Computed values

formula  space group  system  method  remark  result  experimental value
CrB-type HfPt  -  -  r2SCAN+rVV10  -  density of electronic states g(E) within roughly 0.2 eV on either side of the Fermi level 0.421 states/eV per atom; Fermi-surface average of v_F 4.532 10⁵ m/s  -
Hg₂ZnSe₃  C2, monoclinic  -  PBE  -  CBM effective mass 0.47 m_0  -
HfVPtSe₆  P3m1, trigonal  -  AM05  -  net magnetization 0.00 μB/atom  -
hexagonal Fe₃Sn  -  spins ferromagnetic  LDA  -  density of electronic states g(E) within roughly 0.2 eV on either side of the Fermi level 0.676 states/eV per atom; spin polarization near E_F -6.17 %; highest spin moment of any atom 2.293 μB  Fe3Sn (P63/mmc): ordered moment = 2.27 μB (single crystal, for Fe, 2 K, SQUID saturation magnetisation per Fe)
Li₃Cr₂O₅  Cm, monoclinic  -  r2SCAN  -  net magnetization 0.50 μB/atom  -
pyrite-type PdAs₂  -  -  PBEsol  -  density of electronic states g(E) within roughly 0.4 eV on either side of the Fermi level 0.282 states/eV per atom  -
ordered Si₀.₂₅Ge₀.₇₅O₂  P3m1, trigonal  -  SevenNet-l3i5 (machine-learned potential)  -  ΔE_f -1.81 eV per atom  -
LiBe₂Ge₂  P4/nmm, tetragonal  -  r2SCAN  -  mean atomic volume 14.4 Å³/atom  -
Mn₂AlSb  P2₁, monoclinic  -  PBEsol  -  density of electronic states g(E) within roughly 0.2 eV on either side of the Fermi level 0.529 states/eV per atom; spin polarization near E_F -38.88 %; highest spin moment of any atom 2.417 μB  -
hexagonal WSi₂  -  -1% biaxial strain in the (11-20) plane  r2SCAN+rVV10  doubtful: the gap is so narrow that the bands may be crossed or inverted  theoretical band gap E_g 0.11 eV  WSi2 (hexagonal, P6222): band gap = 0.4 eV (film, resistivity vs temperature)
CuAu-ordered Ga2SbAs  P-4m2  -  r2SCAN+D3(BJ)-ATM  doubtful: it includes the strain energy of another functional's geometry  ΔE_f -0.28 eV per atom  -
α-SnS  Pnma  -  rVV10  -  mean atomic volume 25.9 Å³/atom  volume = 24.54 Å³/atom (diffraction)